DFT results

ZnRhF6 (R-3) was studied in r²SCAN, where its lattice constant a equals 4.979 Å, its lattice constant c equals 13.66 Å, its density equals 4.795 g/cm³, its mean distance to the nearest neighbour equals 1.931 Å, its shortest distance from Rh to its first shell of neighbours equals 1.919 Å and its longest distance from Rh to its first shell of neighbours equals 1.919 Å. MgLa2SiO6 (I4/m) was studied in HSE, where its lattice constant a equals 5.359 Å, its lattice constant c equals 7.636 Å, its density equals 6.453 g/cm³ and its mean distance to the nearest neighbour equals 1.960 Å. Within r²SCAN, FeCoNi3 (Cm) is found to have a lattice constant a of 4.289 Å, a lattice constant b of 2.473 Å, a lattice constant c of 10.29 Å, a density of 8.943 g/cm³, a mean distance to the nearest neighbour of 2.468 Å and a mean distance from Fe to its 12 nearest neighbours of 2.488 Å. orthorhombic lead dibromide (at 6 GPa) was studied in r²SCAN, where its lattice constant a equals 7.595 Å, its lattice constant b equals 4.599 Å, its lattice constant c equals 9.200 Å, its density equals 7.585 g/cm³, its mean distance to the nearest neighbour equals 2.986 Å and its shortest distance from Pb to its first shell of neighbours equals 2.965 Å. Measurements on PbBr2 (Pnma) find a = 8.059, b = 4.732, c = 9.54 Å (diffraction, on the paper's own axes). Measurements on PbBr2 (orthorhombic, Pnma) at ambient pressure find a density of 6.71 g/cm³ (calculated density, presumably from X-ray cell). Within r²SCAN, LuCu4In (F-43m) is found to have a lattice constant a of 7.105 Å, a density of 10.07 g/cm³ and a mean distance to the nearest neighbour of 2.655 Å. Measurements on it find a = 7.148 Å (powder XRD). Within r²SCAN, zinc-blende InP (F-43m) is found to have a lattice constant a of 5.907 Å, a density of 4.699 g/cm³, a mean distance to the nearest neighbour of 2.558 Å and a mean distance from In to its 4 nearest neighbours of 2.558 Å. As measured, InP (F-43m) has a = 5.86 Å (cubic) and a density of 4787 kg/m³, or 4.787 g/cm³ (cubic -43m). Within r²SCAN, IrPd3Zn4 (P4/mmm) is found to have a lattice constant a of 3.045 Å, a lattice constant c of 11.90 Å, a density of 11.63 g/cm³ and a mean distance to the nearest neighbour of 2.602 Å. Within r²SCAN, Bi2Ge2O7 (C2/m) (at 12 GPa) is found to have a lattice constant a of 7.194 Å, a lattice constant b of 7.525 Å, a lattice constant c of 4.982 Å, a density of 8.368 g/cm³, a mean distance to the nearest neighbour of 1.829 Å and a mean distance from the Ge site to its 4 nearest neighbours of 1.747 Å.